{"formula": "rhombohedral BaAgZn2", "sg": "R3m", "xc": "r2SCAN meta-GGA", "volume [Å³/atom]": 25.6}
{"formula": "triclinic ReBr2Cl3", "sg": "P-1", "xc": "r²SCAN+rVV10", "volume [Å³/atom]": 25.9}
{"formula": "rhombohedral La2CoPtO6", "sg": "R-3", "xc": "r²SCAN+U", "volume [Å³/atom]": 12.5}
{"formula": "PdCr2Te4", "sg": "Fd-3m", "xc": "r²SCAN+rVV10", "volume [Å³/atom]": 25.3}
{"formula": "monoclinic HfZr2Pd2Cu2As4", "sg": "Pm", "xc": "r2SCAN meta-GGA", "volume [Å³/atom]": 17.6}
{"formula": "monoclinic Ba3CrHf2O9", "sg": "C2/m", "xc": "r²SCAN+U", "volume [Å³/atom]": 13.7}
{"formula": "tetragonal HfCu12", "sg": "I4/mmm", "xc": "r2SCAN meta-GGA", "volume [Å³/atom]": 12.4}
{"formula": "trigonal Nb4Ga2CN", "sg": "P-3m1", "xc": "r2SCAN meta-GGA", "volume [Å³/atom]": 14.1}
{"formula": "tetragonal BaCu2GaSn", "sg": "P4/nmm", "xc": "r2SCAN meta-GGA", "volume [Å³/atom]": 22.0}
{"formula": "tetragonal Ti2Mn", "sg": "I4/mmm", "xc": "r2SCAN meta-GGA", "volume [Å³/atom]": 14.7}
{"formula": "orthorhombic KGdHgS3", "sg": "Cmcm", "xc": "r²SCAN+rVV10", "volume [Å³/atom]": 25.7}
{"formula": "orthorhombic Hg3In4Cl4", "sg": "Amm2", "xc": "r²SCAN+rVV10", "volume [Å³/atom]": 27.9}
{"formula": "orthorhombic Rb2SnTe2", "sg": "Cmc21", "xc": "r²SCAN+rVV10", "volume [Å³/atom]": 41.5}
{"formula": "tetragonal Na2CrPN4", "sg": "I-4", "xc": "r2SCAN meta-GGA", "volume [Å³/atom]": 12.1}
{"formula": "L12 ScPt3", "sg": "Pm-3m", "xc": "r2SCAN meta-GGA", "volume [Å³/atom]": 15.7, "measured": "volume = 15.45 Å³/atom (diffraction)"}
{"formula": "trigonal Mg2Al2Te2S3", "sg": "P-3m1", "xc": "r²SCAN+rVV10", "volume [Å³/atom]": 24.0}
{"formula": "tetragonal Cu5In", "sg": "P4/mmm", "xc": "r2SCAN meta-GGA", "volume [Å³/atom]": 13.1}
{"formula": "rhombohedral TlCu(BF4)2", "sg": "R-3", "xc": "r2SCAN meta-GGA", "volume [Å³/atom]": 13.5}
{"formula": "tetragonal AmSF", "sg": "P4/nmm", "xc": "r2SCAN meta-GGA", "volume [Å³/atom]": 17.6}
{"formula": "monoclinic Tl2CePuS4", "sg": "P2/m", "xc": "r²SCAN+rVV10", "volume [Å³/atom]": 27.5}
{"formula": "h-terbium indate", "xc": "r2SCAN meta-GGA", "volume [Å³/atom]": 14.1, "measured": "volume = 14.14 Å³/atom (273 K, diffraction)"}
{"formula": "hexagonal Np5Ge4", "sg": "P63/mcm", "xc": "r2SCAN meta-GGA", "volume [Å³/atom]": 23.4}
{"formula": "orthorhombic Sc6Pd5Zn", "sg": "Cmmm", "xc": "r2SCAN meta-GGA", "volume [Å³/atom]": 18.0}
{"formula": "Nd3IrO7", "sg": "Pm", "xc": "r2SCAN meta-GGA", "volume [Å³/atom]": 14.1, "measured": "Nd3IrO7 (Cmcm): volume = 13.82 Å³/atom (diffraction)"}
{"formula": "tetragonal Ti4CrCo3", "sg": "P4/mmm", "xc": "r2SCAN meta-GGA", "volume [Å³/atom]": 13.6}
{"formula": "orthorhombic CaAu2SnS4", "sg": "I222", "xc": "r²SCAN+rVV10", "volume [Å³/atom]": 24.3}
{"formula": "Ba4Se3S", "sg": "Cmmm", "xc": "r²SCAN+rVV10", "volume [Å³/atom]": 35.2}
{"formula": "PdAu4Sn", "sg": "C2/m", "xc": "r2SCAN meta-GGA", "volume [Å³/atom]": 17.8}
{"formula": "monoclinic Cs2ThI8", "sg": "C2/m", "xc": "r²SCAN+rVV10", "volume [Å³/atom]": 50.3}
{"formula": "hexagonal Mg2IrGa", "sg": "P63/mmc", "xc": "r2SCAN meta-GGA", "volume [Å³/atom]": 17.4}
{"formula": "rhombohedral LaMn4S8", "sg": "R-3m", "xc": "r2SCAN meta-GGA", "volume [Å³/atom]": 22.4}
{"formula": "orthorhombic Y4PtAl3", "sg": "Pmm2", "xc": "r2SCAN meta-GGA", "volume [Å³/atom]": 24.1}